First-principles data

Experiment gives unstrained F3KZn (Pm-3m) a volume of 13.29 Å³/atom (diffraction). According to r²SCAN, F3KZn fluoroperovskite ([001] axis strained uniaxially by -1.6%) has a V/N of 13.2 Å³ per atom.
According to optB88-vdW, VMoS2Se2 in P3m1 has a net magnetic moment μ of 0.13 μ_B/atom.
According to GGA-PBE, MoO6V3 in No. 146 ([0001] axis strained uniaxially by -1.2%) (remark: doubtful) has a V/N of 10.1 Å³ per atom.
As measured, Rb2PdC2 (P-3m1) has a smallest direct gap of 2.77 eV (powder, diffuse reflectance). At the HSE06@PBE level, Rb2PdC2 in P-3m1 shows a calculated smallest valence-to-conduction band gap at the same k-point of 2.524 eV.
According to HSE, TiGeSiO6 in P2 (-2% uniaxial strain along [010]) has a calculated band gap of 6.06 eV.
According to optB88-vdW, TiReS4 in P-6m2 (at 6 GPa) has a calculated band gap of 0.00 eV.
According to GGA-PBEsol, Ga3In2Sb6Ti in No. 25 has a DOS within ~0.4 eV of EF of 0.312 states/eV per atom, a spin polarisation near the Fermi level of 60.15 % and a max. atomic spin moment ms of 0.705 μ_B.
According to r²SCAN, GaN in Fm-3m (on the lattice of ScN) has a DOS within ~0.2 eV of EF of 0.168 states/eV per atom and a mean magnitude of the group velocity on the Fermi surface of 2.625 10⁵ m/s.
According to SCAN, TiWNbC2 in R3m (on the lattice of TiWMoC2) has a DOS within ~0.2 eV of EF of 0.349 states/eV per atom.
According to GGA-PBEsol, C4Ge4Si5Zr3 in No. 6 has a formation energy per atom of -0.06 eV per atom.
According to r²SCAN, AgCuAl in C2/m (+1.5% biaxial strain in the (001) plane) (remark: doubtful) has an E_strained − E_unstrained of 0.893 meV atom⁻¹.
In the lab, S2W (R3m) shows a smallest direct gap of 2.06 eV (3R, 77 K, A exciton transition energy, exciton binding not added). At the HSE level, rhombohedral S2W shows a calculated smallest valence-to-conduction band gap at the same k-point of 2.365 eV.
At the PBE0@PBE level, Al2LaLuO6 in No. 155 ((0001) biaxial strain, ε = +1%) (remark: doubtful) shows a calculated band gap of 7.52 eV.
According to MACE-MPA-0 (machine-learned potential), ordered PtGe0.5Si0.5 in No. 26 has a K0 of 166 GPa.
At the B3LYP level, half-Heusler CoSbTi in No. 216 (at a pressure of 2 GPa) shows a calculated smallest valence-to-conduction band gap at the same k-point of 2.945 eV.
At the vdW-DF-cx level, Fe2Mn in No. 12 (uniaxially strained by -2.25% along [100], zero transverse strain) (remark: doubtful) shows a net magnetic moment μ of 0.00 μ_B/atom.
According to GGA-PBEsol, NbSi4Ti2Zr in No. 47 has a V/N of 15.3 Å³ per atom.
At the r²SCAN level, In3Te4Y in No. 97 shows a cell parameter a of 7.894 Å, a length of lattice vector c of 7.596 Å, a density of 6.622 g/cm3 and a mean NN distance of 3.092 Å.
At the GGA-PBEsol level, W2Mo5 in C2/m (at 5 GPa) shows a V/N of 15.2 Å³ per atom.
According to GGA-PBE, ScPO4 in I-4 has a mean clamped-ion dielectric constant of 2.286, a long-wavelength refractive index n∞ averaged over polarisation directions of 1.512, an extraordinary minus ordinary refractive index of 0.000 and a lowest Γ-point phonon frequency excluding acoustic modes (imaginary reported as negative) of 13.96 cm-1.
In experiments on Hf0.5Ti0.5O2 (Pbcn), the density is 7.21 g/cm³. At the GGA-PBE level, ordered Hf0.5Ti0.5O2 in No. 11 shows a cell parameter a of 6.085 Å, a unit cell dimension b of 3.637 Å, a length of lattice vector c of 6.932 Å, a density of 6.770 g/cm3, a mean NN distance of 1.911 Å and a ∠(a, c) of the conventional cell of 111.8 deg.
According to GGA-PBE, AsBiCaMn in No. 139 has a V/N of 24.5 Å³ per atom.
At the GGA-PBEsol level, IK3Mo2O7 in No. 194 shows a lowest Γ-point phonon frequency excluding acoustic modes (imaginary reported as negative) of 14.65 cm-1, a mean clamped-ion dielectric constant of 3.147, a long-wavelength refractive index n∞ averaged over polarisation directions of 1.774 and an extraordinary minus ordinary refractive index of 0.015.
According to PET-OMat-S (machine-learned potential), ordered Sc0.5Ga0.5N in No. 166 has a lowest Γ-point phonon frequency excluding acoustic modes (imaginary reported as negative) of -88.82 cm-1.
At the GGA-PBEsol level, O6SrZr3 in No. 155 shows a density of 5.846 g/cm3, a mean NN distance of 2.098 Å, a cell parameter a of 5.916 Å, a length of lattice vector c of 12.86 Å and a Zr-site bond distance averaged over the first neighbor shell of 2.140 Å.
According to GGA-PBEsol, Fe2MnNi5Pd4 in No. 25 has a cell parameter a of 3.683 Å, a unit cell dimension b of 3.690 Å, a length of lattice vector c of 10.84 Å, a density of 9.988 g/cm3 and a mean NN distance of 2.523 Å.
At the GGA-PBE level, GeO3Zn in No. 15 ([001] axis strained uniaxially by +1.2%) shows a V/N of 12.7 Å³ per atom.
As measured, HfO2 (phase not stated) at ambient pressure has a density of 10 g/cm³. At the GGA-PBEsol level, HfO2 in P42/nmc (at 8 GPa) shows a cell parameter a of 3.518 Å, a length of lattice vector c of 5.045 Å, a density of 11.19 g/cm3, a mean NN distance of 2.055 Å, a minimum distance from O to its nearest neighbors of 2.055 Å and a largest O–ligand distance in the first coordination shell of 2.055 Å.
At the GGA-PBE level, LiNbO2 in P63/mmc (-0.5% biaxial strain in the (0001) plane) shows a static dielectric constant κ of 15.5.
Experimentally, unstrained GaV3 (β, Cr3Si type, Pm-3n) has a band gap of 0 eV (a metal, no gap). At the GGA-PBE level, A15 GaV3 ([001] axis strained uniaxially by +2.25%) shows a calculated band gap of 0.00 eV.
When N4Si3 (amorphous) is measured, the electron mass is 0.5 m_e (film, approximate value). At the GFN1-xTB (tight binding) level, alpha-N4Si3 ([0001] axis strained uniaxially by -1%) shows an electron effective mass of 0.85 m_e.
According to PBE+U, Ca7CoO12Pb2 in No. 5 has a net magnetic moment μ of 0.14 μ_B/atom.